{"formula": "Pt4GeHf", "sg": "P-6m2", "xc": "r²SCAN", "computed energy band gap [eV]": 0.00}
{"formula": "ZnIn", "sg": "P-6m2", "case": "on the lattice of CdIn", "xc": "GGA-PBE", "computed energy band gap [eV]": 0.00}
{"formula": "GeBiSb3Te7", "sg": "P3m1", "case": "-2.4% uniaxial strain along [1-100], other dimensions held", "xc": "GLLB-SC", "computed energy band gap [eV]": 0.25}
{"formula": "InAlP2", "sg": "P3m1", "xc": "PBEsol+D3(BJ)", "computed energy band gap [eV]": 1.36, "lab value": "In0.5Al0.5P (zincblende random alloy, F-43m): smallest direct gap 2.6 eV (film, low-temperature optical absorption)"}
{"formula": "tetragonal ZrO2", "case": "-1% biaxial strain in the (001) plane", "xc": "revPBE", "computed energy band gap [eV]": 4.15, "lab value": "unstrained ZrO2 (tetragonal, P42/nmc): band gap 5.8 eV"}
{"formula": "CoAg3", "sg": "Cmmm", "xc": "PW91", "computed energy band gap [eV]": 0.00}
{"formula": "Hf2Co12P7", "sg": "P-6", "case": "no spin", "xc": "PW91", "computed energy band gap [eV]": 0.00}
{"formula": "rock-salt CsBr", "sg": "Fm-3m", "case": "-3% biaxial strain in the (001) plane", "xc": "r²SCAN", "computed energy band gap [eV]": 4.99, "lab value": "unstrained CsBr (Pm-3m): band gap 7.3 eV"}
{"formula": "Ge2SiN4", "sg": "I-42d", "case": "+3% uniaxial strain along [100], other dimensions held", "xc": "revTPSS", "computed energy band gap [eV]": 2.05}
{"formula": "GeSb2S4", "case": "2D slab", "xc": "LDA (VWN)", "remark": "doubtful: the gap is so narrow that the bands may be crossed or inverted", "computed energy band gap [eV]": 0.09}
{"formula": "GeSc2SeTe3", "sg": "Imm2", "case": "-1.6% uniaxial strain along [010]", "xc": "r²SCAN", "computed energy band gap [eV]": 0.36}
{"formula": "GeSiN2O", "sg": "Cm", "case": "-2.25% biaxial strain in the (100) plane, other dimensions held", "xc": "HSE", "computed energy band gap [eV]": 5.58}
{"formula": "PbCuPF", "sg": "P4/mmm", "case": "on the lattice of SnCuPF", "xc": "LDA", "computed energy band gap [eV]": 0.00}
{"formula": "Sr2NbTiO6", "sg": "P4/mmm", "xc": "optB86b-vdW", "computed energy band gap [eV]": 0.00}
{"formula": "marcasite-type FeSe2", "sg": "Pnnm", "xc": "HSE", "remark": "doubtful: the k-points may have missed a band edge, or a crossing of bands", "computed energy band gap [eV]": 1.60, "lab value": "band gap 1.0 eV (orthorhombic)"}
{"formula": "VMo2S3Se3", "sg": "P3m1", "case": "on the lattice of NbMo2S3Se3", "xc": "LDA", "computed energy band gap [eV]": 0.00}
{"formula": "Li2FeMn3O8", "sg": "R3m", "xc": "GGA-PBEsol", "computed energy band gap [eV]": 0.00}
{"formula": "Ga2S2Te", "sg": "I41md", "case": "at 2 GPa", "xc": "HSE06@PBE", "computed energy band gap [eV]": 2.67}
{"formula": "BiAsSe2Te", "case": "2D slab", "xc": "HSE06@PBE", "computed energy band gap [eV]": 1.38}
{"formula": "Ta2O5", "sg": "Cmmm", "case": "-1% biaxial strain in the (001) plane", "xc": "mBJ", "computed energy band gap [eV]": 3.58, "lab value": "unstrained Ta2O5 (phase not stated): band gap 4.0 eV"}
{"formula": "NbReS4", "case": "2D slab", "xc": "GGA-PBE", "computed energy band gap [eV]": 1.22}
{"formula": "Sb2S3", "sg": "C2/m", "case": "-1.5% uniaxial strain along [100]", "xc": "revPBE+D3(BJ)", "remark": "doubtful: the k-points may have missed a band edge, or a crossing of bands", "computed energy band gap [eV]": 0.50, "lab value": "unstrained Sb2S3 (Pnma): band gap 1.62 eV"}
{"formula": "marcasite-type RuSb2", "case": "-2.4% biaxial strain in the (001) plane", "xc": "GGA-PBE", "computed energy band gap [eV]": 0.00, "lab value": "unstrained RuSb2 (Pnnm): band gap 0.3 eV (powder, 300 K, thermal activation of conductivity)"}
{"formula": "Nb2O5", "sg": "Pmmn", "xc": "HSE06@PBE", "computed energy band gap [eV]": 4.11, "lab value": "Nb2O5 (phase not stated): band gap 3.49 eV"}